Simulation summary

DFT-r2SCAN gives a tin substitutional on gallium (4-fold site) in inverse spinel MgGa2O4 (Imma, no. 74) (substitution level 1/16) a computed maximum gap around the Fermi energy of 2.864 eV and a computed energy of the lowest unoccupied state relative to the highest occupied state of 0.000 eV. DFT-PBEsol gives antimony on a lattice site (site 3 of 3) in open-framework Si (Si24) (substitution level 1/36) a computed maximum gap around the Fermi energy of 0.265 eV and a computed energy of the lowest unoccupied state relative to the highest occupied state of 0.000 eV. Experimentally, undoped Si (open-framework Si24, Cmcm) has a band gap of 1.3 eV (quasidirect). HSE03 predicts that In2AlGaS6 (R3, no. 146) has a computed maximum gap around the Fermi energy of 1.792 eV and a computed energy of the lowest unoccupied state relative to the highest occupied state of 1.792 eV. DFT-HSE06 predicts that a neutral silicon vacancy in SnGeSi2O8 (Cmmm, no. 65) (supercell size: 24 atoms) has a computed maximum gap around the Fermi energy of 2.248 eV, a computed energy of the lowest unoccupied state relative to the highest occupied state of 0.526 eV, a M_tot per cell of 4 Bohr magnetons and a largest local magnetic moment (spin contribution) of 0.700 Bohr magnetons. DFT-r2SCAN predicts that an antimony substitutional on germanium in rutile GeO2 (P4_2/mnm, no. 136) (-2% biaxial strain in the (001) plane, 1/8 doping) has a computed maximum gap around the Fermi energy of 1.400 eV and a computed energy of the lowest unoccupied state relative to the highest occupied state of 0.000 eV. As measured, undoped GeO2 (rutile, P42/mnm) has a band gap of 4.6 eV. DFT (LDA) gives ordered Zr0.5Ti0.5O2 (Pmc2_1, no. 26) a computed maximum gap around the Fermi energy of 2.505 eV and a computed energy of the lowest unoccupied state relative to the highest occupied state of 2.505 eV. Measurements on Zr0.5Ti0.5O2 (alloy, Pbcn) find a band gap of 3.65 eV (diffuse reflectance at room temperature). DFT-PBEsol predicts that neutral antisite gallium on the aluminum sublattice in Al2GaP2As (Imm2, no. 44) (supercell size: 30 atoms) has a computed maximum gap around the Fermi energy of 1.328 eV and a computed energy of the lowest unoccupied state relative to the highest occupied state of 1.328 eV. DFT (LDA) predicts that As substituting for S in 2H-WS2 (P63/mmc) (1 in 16) has a computed maximum gap around the Fermi energy of 0.716 eV and a computed energy of the lowest unoccupied state relative to the highest occupied state of 0.000 eV. When undoped WS2 (P63/mmc) is measured, the band gap is 1.35 eV (indirect). DFT-HSE06 gives an oxygen substitutional on nitrogen (site 2 of 4) in alpha-Ge3N4 (substitution level 1/16) a computed maximum gap around the Fermi energy of 2.852 eV and a computed energy of the lowest unoccupied state relative to the highest occupied state of 0.000 eV. DFT-HSE06 predicts that ordered ZnSe0.5Te0.5 (P3m1, no. 156) has a computed maximum gap around the Fermi energy of 1.432 eV and a computed energy of the lowest unoccupied state relative to the highest occupied state of 1.432 eV. In experiments on ZnSe0.5Te0.5 (alloy, F-43m), the band gap is 2.12 eV. PBE+D3(BJ) predicts that a neutral selenium vacancy in ordered Zn0.25Cd0.75Se (P-43m, no. 215) (supercell size: 32 atoms) has a computed maximum gap around the Fermi energy of 1.400 eV and a computed energy of the lowest unoccupied state relative to the highest occupied state of 1.400 eV. HSE03 predicts that AgAuO (Cmme, no. 67) has a computed maximum gap around the Fermi energy of 1.366 eV and a computed energy of the lowest unoccupied state relative to the highest occupied state of 1.366 eV. PBE0@PBE predicts that GeSiO4 (P21/c) has a computed maximum gap around the Fermi energy of 5.733 eV and a computed energy of the lowest unoccupied state relative to the highest occupied state of 5.733 eV. DFT-PBEsol gives NaCuO (I4/mmm, no. 139) a computed maximum gap around the Fermi energy of 1.241 eV and a computed energy of the lowest unoccupied state relative to the highest occupied state of 1.241 eV. r2SCAN0 gives ordered Si2.5Ge0.5N4 (Pm, no. 6) a computed maximum gap around the Fermi energy of 6.457 eV and a computed energy of the lowest unoccupied state relative to the highest occupied state of 6.457 eV. DFT-PBEsol gives an ultrathin sheet of GeCrTe3 a computed maximum gap around the Fermi energy of 0.210 eV and a computed energy of the lowest unoccupied state relative to the highest occupied state of 0.210 eV. revPBE gives Pb2SSe (R-3m) a computed maximum gap around the Fermi energy of 0.276 eV and a computed energy of the lowest unoccupied state relative to the highest occupied state of 0.276 eV. Experimentally, PbS0.5Se0.5 (alloy, Fm-3m) has a band gap of 0.33 eV (300 K). HSE06@PBE predicts that In2GaAlO6 (Cm, no. 8) has a computed maximum gap around the Fermi energy of 3.133 eV and a computed energy of the lowest unoccupied state relative to the highest occupied state of 3.133 eV. DFT-PBEsol predicts that a neutral tantalum vacancy in NaGeTaO5 (C2/c, no. 15) (supercell size: 32 atoms) has a computed maximum gap around the Fermi energy of 2.325 eV and a computed energy of the lowest unoccupied state relative to the highest occupied state of 0.194 eV. HSE06@PBE predicts that In2Ga4P5As (Pm) has a computed maximum gap around the Fermi energy of 1.548 eV and a computed energy of the lowest unoccupied state relative to the highest occupied state of 1.548 eV. DFT (LDA) gives neutral antisite phosphorus on the arsenic sublattice (site 2 of 2) in ordered AlP0.25As0.75 (Amm2, no. 38) (supercell size: 64 atoms) a computed maximum gap around the Fermi energy of 1.374 eV and a computed energy of the lowest unoccupied state relative to the highest occupied state of 1.374 eV. DFT-r2SCAN predicts that an iodine substitutional on tellurium (next to 3 Cd and 1 Mn) in Cd3MnTe4 (Pmm2, no. 25) (substitution level 1/16) has a computed maximum gap around the Fermi energy of 1.335 eV and a computed energy of the lowest unoccupied state relative to the highest occupied state of 0.000 eV. DFT-PBE predicts that tetragonal BaO2 (I4/mmm, no. 139) has a computed maximum gap around the Fermi energy of 2.337 eV and a computed energy of the lowest unoccupied state relative to the highest occupied state of 2.337 eV. TPSS gives Mg2HgS2Se (P3m1) a computed maximum gap around the Fermi energy of 0.865 eV and a computed energy of the lowest unoccupied state relative to the highest occupied state of 0.865 eV. DFT-HSE06 gives La substituting for Sr in SrSe (I4/mmm) (under +3% of biaxial strain in the (001) plane, 1 in 16) a computed maximum gap around the Fermi energy of 2.921 eV and a computed energy of the lowest unoccupied state relative to the highest occupied state of 0.000 eV. Measurements on undoped SrSe (NaCl type, Fm-3m) find a band gap of 3.81 eV (single crystal, 2 K, indirect, X conduction band to Γ valence band). optB88-vdW gives a neutral Hg vacancy (site 1 of 2) in HgZnS2 (R3m) (32-atom cell) a computed maximum gap around the Fermi energy of 0.713 eV and a computed energy of the lowest unoccupied state relative to the highest occupied state of 0.000 eV. PBE0 predicts that ordered In0.5Ga0.5Se (P-3m1, no. 164) (with -1.2% equibiaxial strain applied parallel to (0001)) has a computed maximum gap around the Fermi energy of 2.167 eV and a computed energy of the lowest unoccupied state relative to the highest occupied state of 2.167 eV. DFT-HSE06 predicts that a neutral hydrogen interstitial in cubic ZnTe (supercell size: 32 atoms) has a computed maximum gap around the Fermi energy of 2.093 eV, a computed energy of the lowest unoccupied state relative to the highest occupied state of 0.082 eV, a M_tot per cell of 1 Bohr magnetons and a largest local magnetic moment (spin contribution) of 0.117 Bohr magnetons. In experiments on undoped ZnTe (F-43m), the band gap is 2.3 eV (300 K). DFT (LDA) gives a neutral F vacancy (site 1 of 3) in RbKMg2F6 (P4/mmm) (30-atom cell) a computed maximum gap around the Fermi energy of 5.071 eV and a computed energy of the lowest unoccupied state relative to the highest occupied state of 0.044 eV. HSE06@PBE predicts that Mg3CdS4 (R3m) (under -1.5% of biaxial strain in the (111) plane) has a computed maximum gap around the Fermi energy of 3.742 eV and a computed energy of the lowest unoccupied state relative to the highest occupied state of 3.742 eV. HSE06@PBE predicts that WSeTe (P63mc) has a computed maximum gap around the Fermi energy of 1.200 eV and a computed energy of the lowest unoccupied state relative to the highest occupied state of 1.200 eV. RPBE gives a nitrogen substitutional on carbon (site 3 of 6) in TiSiC2 (P3m1, no. 156) (16.7% N-doped) a computed maximum gap around the Fermi energy of 0.807 eV and a computed energy of the lowest unoccupied state relative to the highest occupied state of 0.000 eV.